At the HSE12s level, Ge₂Pt (space group Fm3̄m) shows a mean atomic volume of 18 Å³ per atom. Experimentally, Ge2Pt (Pnnm) has a volume of 17.39 Å³/atom (diffraction).

At the GGA-PBEsol level, Al₂NP (space group P3m1) (+1.6% biaxial strain in the (11-20) plane) shows a mean atomic volume of 15 Å³ per atom.

At the PET-MAD-S 1.6 (machine-learned potential) level, Hg₃MgS₄ (space group P4̄3m) shows a mean atomic volume of 25 Å³ per atom.

According to rVV10, Sn2S3 (space group P-3m1) has a mean atomic volume of 24 Å³ per atom. Experimentally, Sn2S3 (Pnma) has a volume of 23.34 Å³/atom (diffraction).